DFT results

| Crystal | Symmetry | System | Functional | Remark | Result | expt. |
|---|---|---|---|---|---|---|
| 3C-SiC | F-43m | (110) surface, 6.2 Å film, hydrogen-capped | DFT-PBE | - | calculated band gap 2.44 eV | bulk SiC (beta, F-43m): band gap 2.4 eV |
| PbSi$_5$C$_6$ | Pm | neutral missing Si atom (site 3 of 5), 24-atom simulation cell, with respect to the elemental phases | DFT-r2SCAN | doubtful: the cell, or its vacuum, may be too small for this result | formation enthalpy 6.32 eV | - |
| Si3Ge5 | P-43m | Al substituting for Si, 1 in 12 | DFT-PBEsol | - | substitutional energy 0.26 eV | - |
| InGaAlAs3 | Imm2 | (010) surface, 10.4 Å film | DFT-PBE | - | ionization potential 4.96 eV | - |
| KH2N | P42/ncm | (100) surface, 7.4 Å film | DFT-r2SCAN | - | z$_{max}$ − z$_{min}$ of the slab's atomic positions 7.359 Å; min. internuclear distance 1.026 Å | - |
| 3R-MoS2 | R3m | sheet, 4 layers | DFT-PBE | doubtful | electron affinity (EA) 4.45 eV | MoS2 (P63/mmc): electron affinity 4 eV |
| ZnNaAs | P4/nmm | neutral missing Na atom, 24-atom simulation cell, with respect to the elemental phases | revPBE+D3(BJ) | doubtful: it includes the strain energy of another functional's geometry | formation enthalpy 1.95 eV | - |
| B$_2$GaAl$_2$P$_5$ | R3m | - | r2SCAN+rVV10 | - | electron band mass 0.37 m_e | - |
| PdZrTe$_4$ | C2/m | - | WC | doubtful: it includes the strain energy of another functional's geometry | ΔH$_f$ -0.52 eV atom⁻¹ | - |
| alpha-GeSe | Pnma | sheet, 1 layer | PET-OMAD-S (machine-learned potential) | doubtful: it includes the strain energy of another functional's geometry | ΔH$_f$ -0.17 eV atom⁻¹ | - |
| HfGe$_2$ (hafnium digermanide) | Cmcm | (001) facet, thickness t = 3.8 Å | DFT-PBE | - | γ$_{surf}$ 1.24 J m-2 | - |
| Pt$_2$Si$_3$ | P6$_3$/mmc | (0001) facet, thickness t = 6.1 Å | DFT (LDA) | doubtful: it includes the strain energy of another functional's geometry | γ$_{surf}$ 1.42 J m-2 | - |
| Na4Zn2SnGeO8 | P-1 | - | DFT-PBE | - | energy of mixing ΔE$_{mix}$ (reference states: Na$_2$ZnGeO$_4$ and Na$_2$ZnSnO$_4$, both in space group C2/m) 5.359 meV/atom | - |
| AuPt | P-6m2 | (11-20) facet, thickness t = 5.6 Å | MACE-MPA-0 (machine-learned potential) | - | γ$_{surf}$ 1.34 J m-2 | - |
| SnSiO4 | P21 | - | DFT-PBE | - | ΔH$_f$ -1.97 eV atom⁻¹ | - |
| MoTi$_3$N$_2$ | Imm2 | - | DFT-PBEsol | - | average DOS within approximately ±0.2 eV of the Fermi level 0.700 states/eV per atom | - |
| In$_2$Te$_3$ (diindium tritelluride) | Immm | neutral missing Te atom (site 4 of 4), 30-atom simulation cell | DFT-r2SCAN | - | average DOS within approximately ±0.4 eV of the Fermi level 0.397 states/eV per atom | - |
| Heusler InCu$_2$Sc | Fm-3m | Pt-for-Cu substitution, on 1 of 16 sublattice sites | DFT-PBEsol | - | substitutional energy -1.09 eV | - |
| MoWO$_6$ | P4cc | vanadium-for-W substitution, on 1 of 4 sublattice sites | HSE03 | doubtful | total spin magnetic moment of the cell 0.999 Bohr magnetons | - |
| PbBr$_2$ (lead dibromide) | P6$_3$mc | nanosheet, number of layers: 4 | DFT-PBEsol | - | calculated band gap 2.48 eV | bulk PbBr2 (Pnma): optical gap 3.97 eV (8 K, polarized reflectance) |
| In$_3$PAsSb | Imm2 | (010) facet, thickness t = 10.9 Å | DFT-PBEsol | - | electron affinity (EA) 4.17 eV | - |
| monoclinic Ge5SSeTe3 | Cm, monoclinic | - | DFT (LDA) | - | harmonic mean of the directional hole effective masses 0.252 m_e | - |
| Al (aluminium) | Fm-3m | (001) facet, thickness t = 10.0 Å | optB88-vdW | - | γ$_{surf}$ 0.90 J m-2 | Al (Fm-3m): mean surface energy 1.1 J/m² (300 K, approximate) |
| hexagonal rhenium diboride | - | neutral missing Re atom, 24-atom simulation cell | DFT-PBEsol | - | average DOS within approximately ±0.4 eV of the Fermi level 0.360 states/eV per atom | - |